DFT results

* 2H-CuAlO2 (P63/mmc), (10-10)-plane biaxial strain: +0.8%: hybrid DFT (HSE06) (remark: without LO-TO splitting) highest phonon wavenumber at q = 0 (without LO–TO splitting) 859 1/cm; vs expt.: unstrained CuAlO2 (delafossite, R-3m): highest zone-centre phonon = 767 cm⁻¹ (powder, Raman spectroscopy)
* Ag3BiSe4 (C2/m): SevenNet-0 (machine-learned potential) (remark: without LO-TO splitting) highest phonon wavenumber at q = 0 (without LO–TO splitting) 153 1/cm